Computed values

- Eu2NiHg10 (I4/mmm): PBE+U lattice parameter a 4.552 angstrom, c 33.32 angstrom
- V8O15 (P-1), +0.75% strain applied along the [010] axis: DFT-r2SCAN lattice parameter a 5.410 angstrom, unit-cell edge length b 7.043 angstrom, c 13.11 angstrom, theoretical density 4.707 g/cm^3, average nearest-neighbor distance 1.856 angstrom, shortest V–X distance (X in the first shell) 1.727 angstrom [lab value: V8O15 (P-1): a = 5.42 Å (four-circle X-ray diffraction, on the paper's own axes)]
- MoTa2Nb4 (C2/m): DFT-r2SCAN lattice parameter a 10.35 angstrom, unit-cell edge length b 3.271 angstrom, c 7.391 angstrom, theoretical density 11.15 g/cm^3, average nearest-neighbor distance 2.775 angstrom, conventional unit-cell parameter β 99.06 degrees
- Hf3Sn (P63/mmc): DFT-PBEsol lattice parameter a 6.190 angstrom, c 5.046 angstrom, theoretical density 12.98 g/cm^3, average nearest-neighbor distance 3.085 angstrom
- TaNb2VN4 (Pmm2), under biaxial strain of +1% in the (001) plane: DFT-r2SCAN lattice parameter a 2.938 angstrom, unit-cell edge length b 5.711 angstrom, c 4.991 angstrom, theoretical density 9.393 g/cm^3, average nearest-neighbor distance 2.180 angstrom, shortest V–X distance (X in the first shell) 2.169 angstrom
- KTlI2 (R-3m), under 6 GPa pressure: DFT-HSE06 lattice parameter a 4.495 angstrom, c 24.06 angstrom, theoretical density 5.885 g/cm^3, average nearest-neighbor distance 3.268 angstrom, shortest K–X distance (X in the first shell) 3.257 angstrom, largest K–ligand distance in the first coordination shell 3.257 angstrom
- Cu6TaVTe8 (P-4m2): DFT-HSE06 lattice parameter a 8.474 angstrom, c 5.990 angstrom, theoretical density 6.308 g/cm^3, average nearest-neighbor distance 2.576 angstrom, shortest Ta–X distance (X in the first shell) 2.639 angstrom, largest Ta–ligand distance in the first coordination shell 2.995 angstrom
- Ge3Sc2Se3Te3 (R3m), at 1 GPa: r2SCAN+rVV10 lattice parameter a 3.931 angstrom, c 63.11 angstrom, theoretical density 5.472 g/cm^3, average nearest-neighbor distance 2.708 angstrom, shortest Sc–X distance (X in the first shell) 2.645 angstrom, largest Sc–ligand distance in the first coordination shell 2.965 angstrom
- CaAg2Ge2 (I4/mmm), under biaxial strain of +4.5% in the (001) plane: DFT-r2SCAN lattice parameter a 4.513 angstrom, c 10.46 angstrom, theoretical density 6.251 g/cm^3, average nearest-neighbor distance 2.711 angstrom, shortest Ca–X distance (X in the first shell) 3.411 angstrom, largest Ca–ligand distance in the first coordination shell 3.454 angstrom [lab value: unstrained CaAg2Ge2 (ThCr2Si2 type, I4/mmm): a = 4.33, c = 10.93 Å]
- ordered GaP0.25As0.25Sb0.5 (Amm2), under 1 GPa pressure: DFT-r2SCAN lattice parameter a 4.116 angstrom, unit-cell edge length b 8.226 angstrom, c 11.65 angstrom, theoretical density 5.290 g/cm^3, average nearest-neighbor distance 2.470 angstrom
- MoNiAg2Al6 (Amm2): DFT-r2SCAN lattice parameter a 4.481 angstrom, unit-cell edge length b 4.450 angstrom, c 14.95 angstrom, theoretical density 5.930 g/cm^3, average nearest-neighbor distance 2.590 angstrom, shortest Al–X distance (X in the first shell) 2.448 angstrom
- Na6H2ClF3 (Cm): DFT-HSE06 lattice parameter a 17.90 angstrom, unit-cell edge length b 3.461 angstrom, c 6.035 angstrom, theoretical density 2.189 g/cm^3, average nearest-neighbor distance 2.365 angstrom, conventional unit-cell parameter β 109.4 degrees
- Ba3SiS4O (R3m), at 1 GPa: DFT-HSE06 lattice parameter a 9.196 angstrom, c 10.10 angstrom, theoretical density 3.936 g/cm^3, average nearest-neighbor distance 2.332 angstrom, shortest S–X distance (X in the first shell) 2.122 angstrom, largest S–ligand distance in the first coordination shell 3.526 angstrom
- Pb4Mg2Se5Te (P-3m1), +1.2% biaxial strain in the (11-20) plane: DFT-HSE06 lattice parameter a 4.272 angstrom, c 21.27 angstrom, theoretical density 6.993 g/cm^3, average nearest-neighbor distance 2.974 angstrom, shortest Se–X distance (X in the first shell) 2.816 angstrom, largest Se–ligand distance in the first coordination shell 3.108 angstrom
- α-MnMoO4-type chromium(III) vanadate: DFT-r2SCAN lattice parameter a 9.799 angstrom, unit-cell edge length b 8.842 angstrom, c 6.825 angstrom, theoretical density 3.932 g/cm^3, average nearest-neighbor distance 1.748 angstrom, conventional unit-cell parameter β 107.5 degrees
- KHg4Bi3 (P4/mmm), under biaxial strain of -4.5% in the (001) plane: DFT-r2SCAN lattice parameter a 5.481 angstrom, c 8.650 angstrom, theoretical density 9.382 g/cm^3, average nearest-neighbor distance 3.133 angstrom, shortest Hg–X distance (X in the first shell) 3.004 angstrom, largest Hg–ligand distance in the first coordination shell 3.158 angstrom
- C10H8I2N2Pt (C2/c), at 1 GPa: HSE06+D3 lattice parameter a 17.11 angstrom, unit-cell edge length b 9.677 angstrom, c 7.330 angstrom, theoretical density 3.545 g/cm^3, average nearest-neighbor distance 1.299 angstrom, shortest C–X distance (X in the first shell) 1.081 angstrom
- ScRhPtSn (I-4m2): DFT-r2SCAN lattice parameter a 4.222 angstrom, c 7.597 angstrom, theoretical density 11.32 g/cm^3, average nearest-neighbor distance 2.840 angstrom
- YScN2 (R-3m): DFT-r2SCAN lattice parameter a 3.330 angstrom, c 16.30 angstrom, theoretical density 5.149 g/cm^3, average nearest-neighbor distance 2.333 angstrom
- BaPd2Sb2 (C2/m), under 3 GPa pressure: DFT-r2SCAN (remark: doubtful: a label or description may not fit the structure that was computed) lattice parameter a 6.601 angstrom, unit-cell edge length b 6.595 angstrom, c 11.46 angstrom
- Si2CO6 (C2), under biaxial strain of +0.5% in the (001) plane: DFT-PBEsol lattice parameter a 7.607 angstrom, unit-cell edge length b 4.866 angstrom, c 5.078 angstrom, theoretical density 2.901 g/cm^3, average nearest-neighbor distance 1.488 angstrom, shortest C–X distance (X in the first shell) 1.389 angstrom
- In3Ga3Se4Te2, 2D sheet: DFT-r2SCAN lattice parameter a 3.994 angstrom, unit-cell edge length b 20.79 angstrom, average nearest-neighbor distance 2.569 angstrom, geometric thickness (center to center of the outermost atoms) 5.613 angstrom
- WMo (Cmm2): DFT-r2SCAN lattice parameter a 3.162 angstrom, unit-cell edge length b 4.480 angstrom, c 17.89 angstrom, theoretical density 14.66 g/cm^3, average nearest-neighbor distance 2.737 angstrom, shortest W–X distance (X in the first shell) 2.735 angstrom
- β-TaNO: DFT-HSE06 lattice parameter a 4.966 angstrom, unit-cell edge length b 5.027 angstrom, c 5.170 angstrom, theoretical density 11.02 g/cm^3, average nearest-neighbor distance 2.022 angstrom, conventional unit-cell parameter β 99.72 degrees [lab value: a = 4.968, b = 5.037, c = 5.185 Å (powder, on the paper's own axes)]